Task: estimate the DFT-PBE result for Ge2STe in Cm (+2.4% uniaxial strain along [100], other dimensions held).
Answer: E_strained − E_unstrained 1.546 meV/atom and σ (uniaxial, tension positive) 0.794 GPa

Q: What does MACE-MPA-0 (machine-learned potential) give for NiSb in F-43m?
A: The volume is 23.6 Å³/atom.
Measurements on NiSb (P63/mmc) find a volume of 17.28 Å³/atom (diffraction).

Task: estimate the mBJ result for chalcopyrite beryllium silicon nitride (+1.6% uniaxial strain along [001]) (remark: doubtful).
Answer: direction-averaged hole mass mh (harmonic mean) 0.771 m_0

Task: estimate the DFT-PBEsol result for GaSc₃N₄ in R3̄m.
Answer: volume 10.7 Å³/atom

Task: estimate the DFT-r2SCAN result for AlAg₂Mg in Fm3̄m.
Answer: near-Fermi-level density of states (DOS, window half-width ≈ 0.2 eV) 0.196 states/eV per atom and avg. Fermi velocity vF 13.76 10⁵ m/s

Task: estimate the DFT-PBE result for TiSiC₂ in P3m1 (remark: without LO-TO splitting).
Answer: ω_max(Γ) 715 cm⁻¹

Task: estimate the DFT-PBEsol result for GaYN2 in R3m.
Answer: c13 87.16 GPa, c33 271.1 GPa, c44 3.67 GPa and Hill-averaged Poisson ratio 0.415

Task: estimate the PBE+U result for SnVCaO₅ in C2/c.
Answer: volume 13.8 Å³/atom

Task: estimate the optB88-vdW result for CuGaTe2 in C2/m (on the lattice of CuInTe2).
Answer: calculated VBM–CBM gap 0.00 eV
Experimentally, unstrained CuGaTe2 (chalcopyrite, I-42d) has a band gap of 1.2 eV (300 K).

Q: What does rev-vdW-DF2 give for α-molybdenum ditelluride?
A: The calculated VBM–CBM gap is 0.70 eV.
Experiment gives MoTe2 (P63/mmc) a band gap of 1.0 eV (indirect, bulk).

Task: estimate the MACE-MPA-0 (machine-learned potential) result for lanthanum lutetium oxide in C2/m (-1.5% uniaxial strain along [010]).
Answer: volume 14.7 Å³/atom

Q: What does DFT-r2SCAN give for a sheet of Pb2SSe?
A: The lowest ω_opt(Γ) (< 0 if imaginary) is 33.51 cm⁻¹.

Task: estimate the DFT-r2SCAN result for Al₃Co₃NbTi in R3̄m.
Answer: volume 13.3 Å³/atom

Task: estimate the SevenNet-0 (machine-learned potential) result for PbGeCO in R3m.
Answer: volume 17.4 Å³/atom

Q: What does GFN1-xTB (tight binding) give for SiGe in P3m1?
A: The volume is 23.1 Å³/atom.

Q: What does GW (G0W0@LDA) give for rutile SnO2 in P42/mnm (+1.6% biaxial strain in the (001) plane)?
A: The calculated smallest direct gap is 2.508 eV.
Measurements on unstrained SnO2 (P42/mnm) find an optical gap of 3.63 eV (powder, diffuse reflectance).

Task: estimate the r²SCANh result for HfZrTi2O8 in Imm2.
Answer: calculated VBM–CBM gap 3.65 eV

Task: estimate the DFT-PBEsol result for TiO2-II in Pbcn (+1.6% uniaxial strain along [001]).
Answer: volume 10.2 Å³/atom
Experimentally, unstrained TiO2 (P42/mnm) has a volume of 10.38 Å³/atom (diffraction).

Q: What does DFT-PBEsol give for Al₂Ru₄NbTi in Pmm2?
A: The near-Fermi-level density of states (DOS, window half-width ≈ 0.2 eV) is 0.710 states/eV per atom.

Q: What does DFT (LDA) give for HgPb₂Se₃ in P3̄m1?
A: The volume is 25.4 Å³/atom.

Task: estimate the DFT (LDA) result for YLa in P6̄m2 (+3.6% biaxial strain in the (0001) plane).
Answer: avg. Fermi velocity vF 2.887 10⁵ m/s and average in-plane normal stress (+ tensile, − compressive) 2.254 GPa

Q: What does SevenNet-0 (machine-learned potential) give for SnRuSr₂O₆ in P4/mcc?
A: The frequency of the highest optical mode at Γ in the computed cell is 709.6 cm⁻¹ and the energy per atom referenced to the I4/m atomic arrangement is -8.955 meV/atom.

Q: What does DFT-PBEsol give for chalcopyrite zinc tin phosphide in I4̄2d (+1.5% uniaxial strain along [001])?
A: The calculated VBM–CBM gap is 0.74 eV.
Experimentally, unstrained ZnSnP2 (I-42d) has a band gap of 1.66 eV.

Q: What does PET-MAD-S 1.6 (machine-learned potential) give for HfZr₂CN₂ in I4/mmm (remark: without LO-TO splitting)?
A: The ω_max(Γ) is 555 cm⁻¹.

Q: What does DFT-PBE give for Cu2InGaO4 in P-3m1 (+1.6% biaxial strain in the (10-10) plane)?
A: The unit-cell parameter c is 11.83 angstrom, the density is 5.995 g/cm3, the average nearest-neighbor distance ⟨dNN⟩ is 1.937 angstrom, the minimum first-shell distance around O is 1.879 angstrom, the distance from oxygen to the furthest atom in its first coordination sphere is 2.106 angstrom and the (101̄0) out-of-plane strain is -1.554 %.

Q: What does LAK give for Ni₂PdPtSi₄ in Pm?
A: The near-Fermi-level density of states (DOS, window half-width ≈ 0.2 eV) is 0.252 states/eV per atom.

Q: What does DFT-PBE give for zinc telluride in F4̄3m?
A: The calculated smallest direct gap is 1.112 eV.
Experimentally, ZnTe (F-43m) has a band gap of 2.26 eV (bulk).

Q: What does PBE+U give for V₃Sb₂O₈ in P2₁/c?
A: The unit-cell parameter a is 6.020 angstrom, the lattice constant b is 9.174 angstrom, the unit-cell parameter c is 9.191 angstrom and the angle between the a and c axes of the conventional cell is 127.8 deg.

Q: What does PET-OMat-S (machine-learned potential) give for Sc2BiFeO6 in R3 (+4.5% biaxial strain in the (11-20) plane)?
A: The E_strained − E_unstrained is 30.76 meV/atom and the average in-plane normal stress (+ tensile, − compressive) is 8.147 GPa.

Task: estimate the DFT-r2SCAN result for Ru₃Mo in P6₃/mmc.
Answer: unit-cell parameter a 5.460 angstrom, unit-cell parameter c 4.328 angstrom, density 11.86 g/cm3, average nearest-neighbor distance ⟨dNN⟩ 2.677 angstrom, minimum first-shell distance around Ru 2.677 angstrom and distance from ruthenium to the furthest atom in its first coordination sphere 2.732 angstrom

Task: estimate the DFT-r2SCAN result for V₂Ag₆O₇ in P2/c.
Answer: maximum local spin moment 0.000 μB

Task: estimate the SevenNet-0 (machine-learned potential) result for Zn₂SSe in P3m1 (+2% uniaxial strain along [11-20], other dimensions held).
Answer: E_strained − E_unstrained 2.624 meV/atom and σ (uniaxial, tension positive) 1.892 GPa